DFT results

Compound & Space group & System & Method & Result & experimental value \\
\hline
hexagonal NaSb$_{3}$F$_{10}$ & P6$_{3}$ & neutral V$_{F}$ defect (site 2 of 4), 28-atom cell & HSE06@PBE & calculated maximum gap around the Fermi energy 2.695 eV; calculated highest occupied to lowest unoccupied eigenvalue gap 2.076 eV; net spin magnetic moment per cell 1 μ_B; largest atomic spin magnetic moment 0.327 μ_B & undoped NaSb3F10 (P63): band gap 5.0 eV \\
CuPt-ordered GaAlAs2 & R3m & Sn substituting for Ga, 1 in 7 & GGA-PBEsol & calculated maximum gap around the Fermi energy 0.608 eV; calculated highest occupied to lowest unoccupied eigenvalue gap 0.000 eV & - \\
orthorhombic Sn$_{3}$GeO$_{8}$ & Pmmm & - & HSEsol & calculated maximum gap around the Fermi energy 2.451 eV; calculated highest occupied to lowest unoccupied eigenvalue gap 2.451 eV & - \\
GaSc2N3 & P3m1 & neutral Sc vacancy (site 3 of 4), 36-atom cell & r²SCAN+rVV10 & calculated maximum gap around the Fermi energy 0.675 eV; calculated highest occupied to lowest unoccupied eigenvalue gap 0.000 eV & - \\
trigonal MgCdZnTe$_{3}$ (magnesium cadmium zinc telluride) & P3m1 & - & HSE06@PBE & calculated maximum gap around the Fermi energy 1.755 eV; calculated highest occupied to lowest unoccupied eigenvalue gap 1.755 eV & - \\
tetragonal HfZr$_{4}$O$_{10}$ (hafnium zirconium oxide) & I4/mmm & Y$_{Zr}$ defect (site 1 of 2), 25% Y & GGA-PBEsol & calculated maximum gap around the Fermi energy 3.194 eV; calculated highest occupied to lowest unoccupied eigenvalue gap 0.000 eV & - \\
orthorhombic La$_{4}$Se$_{3}$O$_{4}$ & Amm2 & neutral V$_{Se}$ defect (5-fold site), 33-atom cell & DFT-LDA & calculated maximum gap around the Fermi energy 1.119 eV; calculated highest occupied to lowest unoccupied eigenvalue gap 1.119 eV & undoped La4Se3O4 (Amm2): optical gap 1.9 eV (roughly, at an unstated temperature, by diffuse reflectance) \\
monoclinic YTaO$_{4}$ (yttrium tantalum oxide) & P2$_{1}$ & - & GGA-PBE & calculated maximum gap around the Fermi energy 3.151 eV; calculated highest occupied to lowest unoccupied eigenvalue gap 3.151 eV & YTaO4 (phase not stated): optical gap 5.0 eV (luminescence excitation spectrum) \\